- monoclinic InTe (indium monotelluride) in C2/m: PBE0 (remark: doubtful: the step to a band edge, which was taken from another method's bands, may not hold here) calculated bandgap energy 1.06 eV; vs observed: InTe (tetragonal TlSe-type, I4/mcm): band gap = 0.4 eV (77 K, scanning tunnelling spectroscopy)
- hexagonal AlGaIn2S6 in P-6m2, at 3 gigapascals: DFT (PBEsol) cell volume per atom 20.1 Å3/atom
- tetragonal In2Sc5N7 in I4/mmm: PET-OMat-S (machine-learned potential) ΔE_f -1.30 eV atom⁻¹
- zinc-blende gallium arsenide, (110) plane strained biaxially by +2.4%: bond-order (force field) cell volume per atom 23.4 Å3/atom; vs observed: unstrained GaAs (F-43m): volume = 22.59 Å³/atom (diffraction)
- trigonal ZnPbSSe in P3m1: vdW-DF2 m_e* 0.40 mₑ
- rutile iridium oxide, (001) plane strained biaxially by -0.75%: DFT (PBEsol) cell volume per atom 10.5 Å3/atom; vs observed: unstrained IrO2 (P42/mnm): volume = 10.68 Å³/atom (diffraction)
- hexagonal SiSn in P63/mmc: DFT (PBEsol) ρ_calc 5.572 g/cm³, mean nearest-neighbour distance 2.807 angstrom, a-axis lattice constant 3.790 angstrom, cell parameter along the c axis 7.034 angstrom, closest interatomic contact involving tin 2.807 angstrom
- trigonal BiCuPCl in P3m1: revPBE+D3 (remark: doubtful: it includes the strain energy of another functional's geometry) ΔE_f -0.20 eV atom⁻¹
- SnSi2O6 in C222: SCAN (remark: doubtful: it includes the strain energy of another functional's geometry) ΔE_f -2.49 eV atom⁻¹
- tetragonal Al2RhCo in P4/mmm: DFT (PBEsol) basal-plane ρλ 17.94 10⁻¹⁶ Ω m², ρ × λ parallel to the c axis 16.08 10⁻¹⁶ Ω m²
- In3Ga5Se6S2 in P3m1, +2% biaxial strain in the (0001) plane: r²SCAN+D3(BJ) a-axis lattice constant 3.884 angstrom, cell parameter along the c axis 32.20 angstrom, ρ_calc 4.860 g/cm³, mean nearest-neighbour distance 2.509 angstrom, shortest In nearest-neighbour distance 2.522 angstrom, longest In–X distance (X = first-shell neighbor) 2.785 angstrom
- rhombohedral TiAl2SrO6 in R32, at 1.5 gigapascals: rigid-ion Morse (force field) cell volume per atom 10.5 Å3/atom
- tetragonal Al3Sb2Bi in I-4m2: optB88-vdW m_e* 0.04 mₑ
- orthorhombic SnSiO4 in C2221: DFT (r2SCAN) m_e* 0.54 mₑ
- HfTaPd2Si4 in Pm, +1% biaxial strain in the (100) plane: DFT (r2SCAN) density of states within about 0.2 eV of the Fermi energy 0.279 states/eV per atom, strain energy 2.153 meV per atom, average in-plane stress (tensile positive) 2.203 GPa
- tetragonal MnCaSe2 in I41/amd: BLYP magnetic moment per atom 0.00 μB/atom
- orthorhombic In2Ag9Au in Cmmm: DFT (r2SCAN) longest In–X distance (X = first-shell neighbor) 3.008 angstrom
- orthorhombic MoTa in Cmmm: DFT (PBEsol) density of states within about 0.2 eV of the Fermi energy 0.724 states/eV per atom, average v_F 6.477 10⁵ m/s
- YAgSTe in Pmm2, +2% biaxial strain in the (001) plane: PBE0@PBE calculated bandgap energy 1.58 eV
- Ba2ZrPbO6 in I4/m: DFT (PBEsol) (remark: doubtful) hole eff. mass (directional harmonic avg.) 2.672 mₑ
- cubic Sr6N2BiSb in Fm-3m: PET-OMAD-S (machine-learned potential) cell volume per atom 27.3 Å3/atom
- tetragonal In2PAs in P-4m2, under uniaxial strain of +1.5% in the [001] direction: DFT (PBEsol) cell volume per atom 26.9 Å3/atom
- rhombohedral Hg3Mg3BeS7 in R3m, (0001)-plane biaxial strain: +1.5%, cell clamped out of plane: DFT (LDA) hole eff. mass (directional harmonic avg.) 0.291 mₑ, strain energy 3.958 meV per atom, average in-plane stress (tensile positive) 1.956 GPa
- rhombohedral In4P3As in R-3m, (10-10) plane strained biaxially by -0.8%: GFN1-xTB (tight binding) cell volume per atom 19.7 Å3/atom